[MS2] GeTe, slab model of the (100) surface, t ≈ 12 Å, outermost Ge atoms replaced with Cd: computed band gap = 0.00 eV
[HISS] Al3Ga2Zr, slab model of the (001) surface, ca. 12 Å thick, in the ordered crystal's own setting, outermost Al sites occupied by In: computed band gap = 0.00 eV
[N12] Nb4Sr5O15 (P-3m1): computed band gap = 2.79 eV [observed: Nb4Sr5O15 (P-3c1): band gap = 4.04 eV (powder, diffuse reflectance onset)]
[HSE03] Zn4Cu4Ca (I4/m), (100) slab, 8.2 Å slab: computed band gap = 0.00 eV